Calculations on Al replacing In in L12 Ag3In (1/8 substitution) with r²SCAN yield a lattice constant a of 4.169 Å, a mean distance from the doped site to its 12 nearest neighbours of 2.895 Å and a change in volume per atom of -1.149 %.
With r²SCAN, we obtain for Ru replacing Si in cubic calcium metasilicate perovskite (1/7 substitution) a lattice constant a of 3.620 Å, a mean distance from the doped site to its 6 nearest neighbours of 1.941 Å and a change in volume per atom of 4.187 %.
With HSE, we obtain for Co replacing Fe in triclinic ferric arsenate (FeAsO4) (P-1) (1/10 substitution) a lattice constant a of 5.417 Å, a lattice constant b of 5.500 Å, a lattice constant c of 6.538 Å, a mean distance from the doped site to its 5 nearest neighbours of 1.934 Å and a change in volume per atom of -0.388 %.
Calculations on orthorhombic europium(III) fluoride (EuF3) (Pnma) with GGA-PBEsol yield a lattice constant a of 6.591 Å, a lattice constant b of 6.993 Å, a lattice constant c of 4.356 Å, a density of 6.913 g/cm³, a mean distance to the nearest neighbour of 2.336 Å and a shortest distance between two atoms of 2.333 Å. Experiment gives EuF3 (Pnma) a = 6.616, b = 7.013, c = 4.392 Å (diffraction, on the paper's own axes) and a density of 6.79 g/cm³.
Calculations on As replacing Sn in monoclinic Ag2Sn (C2/m) (1/12 substitution) with r²SCAN yield a lattice constant a of 9.807 Å, a lattice constant b of 4.239 Å, a lattice constant c of 5.948 Å, a mean distance from the doped site to its 12 nearest neighbours of 3.041 Å and a change in volume per atom of -0.632 %.
Calculations on Cu replacing Ta in cubic double perovskite strontium aluminum tantalate (Cu doping level: 25%) with HSE yield a lattice constant a of 7.731 Å, a mean distance from the doped site to its 6 nearest neighbours of 1.879 Å and a change in volume per atom of -1.848 %.
With r²SCAN, we obtain for HfTiTaPd (P4mm) a lattice constant a of 3.230 Å and a lattice constant c of 6.765 Å.
Calculations on Hf replacing Ta in tetragonal Zr2TaRh (P4/mmm) (1/8 substitution) with r²SCAN yield a lattice constant a of 3.298 Å, a lattice constant c of 7.014 Å, a mean distance from the doped site to its 14 nearest neighbours of 3.162 Å and a change in volume per atom of 0.676 %.
With r²SCAN, we obtain for B replacing Cu in stannite-type Cu2HgSnTe4 (1/8 substitution) a lattice constant a of 6.233 Å, a lattice constant c of 12.50 Å, a mean distance from the doped site to its 4 nearest neighbours of 2.342 Å and a change in volume per atom of 0.238 %.
Calculations on Br replacing O (site 1 of 4) in orthorhombic CaGe2O5 (Pbam) (1/20 substitution) with r²SCAN yield a lattice constant a of 7.651 Å, a lattice constant b of 8.445 Å, a lattice constant c of 5.851 Å, a mean distance from the doped site to its 2 nearest neighbours of 2.522 Å and a change in volume per atom of 8.247 %.
Calculations on rhombohedral In3GaO6 (R-3) with r²SCAN yield a lattice constant a of 8.940 Å and a lattice constant c of 10.58 Å.
Calculations on In replacing Al in rhombohedral BaSrPdAl (R3m) (1/7 substitution) with r²SCAN yield a lattice constant a of 4.476 Å, a lattice constant c of 25.88 Å, a mean distance from the doped site to its 3 nearest neighbours of 2.772 Å and a change in volume per atom of 1.261 %.
Calculations on tetragonal Ca2Pt7GaP3 (I-4m2) with r²SCAN yield a lattice constant a of 4.005 Å and a lattice constant c of 27.14 Å.
Calculations on La2SSe2 (Cmcm) with GGA-PBEsol yield a lattice constant a of 4.169 Å, a lattice constant b of 13.71 Å, a lattice constant c of 9.670 Å, a density of 5.621 g/cm³, a mean distance to the nearest neighbour of 2.868 Å and a mean distance from S to its 4 nearest neighbours of 2.798 Å.
Calculations on Ni replacing Pt (12-fold site) in hexagonal CoPt2 (P-62m) (1/18 substitution) with GGA-PBEsol yield a lattice constant a of 7.256 Å, a lattice constant c of 2.682 Å, a mean distance from the doped site to its 12 nearest neighbours of 2.652 Å and a change in volume per atom of -1.209 %.
Calculations on C replacing N (site 1 of 2) in hexagonal Hf4SiN3 (P6_3/mmc) (1/18 substitution) with r²SCAN yield a lattice constant a of 3.206 Å, a lattice constant c of 23.75 Å, a mean distance from the doped site to its 6 nearest neighbours of 2.259 Å and a change in volume per atom of 0.249 %.